At the hybrid DFT (HSE06) level, monoclinic tin oxide (Sn3O4) (No. 14) (uniaxial [001] strain of +1.5%) shows a theoretical energy gap of 2.43 eV. When Sn3O4 (P21/c) is measured, the band gap is 2.61 eV (nanostructure, diffuse reflectance).
At the DFT (LDA) level, rhombohedral Ag1 F2 H1 (No. 166) (biaxial ε_∥ = +2%, (0001) plane) shows a theoretical energy gap of 1.22 eV.